Calculated properties

monoclinic aluminum orthoniobate, 300 K by r²SCAN => lattice thermal conductivity 17 W/(m K), isotopically pure lattice thermal conductivity 17 W/(m K), lattice thermal conductivity in 100 nm grains 9.1 W/(m K), lattice thermal diffusivity 6.9 mm²/s, isochoric heat capacity 2.47 MJ/(m³ K), heat capacity weighted anharmonic linewidth percent of frequency 1.3; vs measured: thermal conductivity 2 W/(m K) (polycrystal, 90.6% dense, 298 K, laser flash with DSC heat capacity)
CoTiTeO$_{6}$ (P-31c), 300 K by r2SCAN+U => lattice thermal conductivity (a) 7.0 W/(m K), lattice thermal conductivity (b) 7.0 W/(m K), lattice thermal conductivity (c) 5.7 W/(m K)
SrSnV$_{2}$O$_{8}$ (C2/c), 300 K by r²SCAN => lattice thermal conductivity (a) 1.5 W/(m K), lattice thermal conductivity (b) 2.3 W/(m K), lattice thermal conductivity (c) 1.5 W/(m K)
IrSbSe$_{4}$ (C2/m), 300 K by r2SCAN+rVV10 => lattice thermal conductivity (a) 6.4 W/(m K), lattice thermal conductivity (b) 26 W/(m K), lattice thermal conductivity (c) 24 W/(m K)
lanthanum strontium aluminate (I4mm), 300 K by r²SCAN => lattice thermal conductivity 9.4 W/(m K), isotopically pure lattice thermal conductivity 9.5 W/(m K), lattice thermal conductivity in 100 nm grains 5.8 W/(m K), lattice thermal diffusivity 3.6 mm²/s, isochoric heat capacity 2.59 MJ/(m³ K), heat capacity weighted anharmonic linewidth percent of frequency 2.2; vs measured: SrLaAlO4 (I4/mmm): thermal conductivity 6.1 W/(m K) (single crystal, Yb-doped laser crystal)
zinc tellurite (Pbca), 300 K by r²SCAN => lattice thermal conductivity 1.7 W/(m K), isotopically pure lattice thermal conductivity 1.7 W/(m K), lattice thermal conductivity in 100 nm grains 1.4 W/(m K), lattice thermal diffusivity 0.74 mm²/s, isochoric heat capacity 2.28 MJ/(m³ K), heat capacity weighted anharmonic linewidth percent of frequency 3.9
raspite-type lead tungsten oxide, 300 K by r²SCAN => lattice thermal conductivity (a) 1.2 W/(m K), lattice thermal conductivity (b) 1.7 W/(m K), lattice thermal conductivity (c) 0.96 W/(m K)
B-diniobium pentoxide (C2/c), 300 K by r²SCAN => lattice thermal conductivity (a) 6.7 W/(m K), lattice thermal conductivity (b) 7.3 W/(m K), lattice thermal conductivity (c) 7.7 W/(m K); vs measured: Nb2O5 (amorphous): thermal conductivity 1 W/(m K) (film, 298 K, before heating, picosecond thermoreflectance)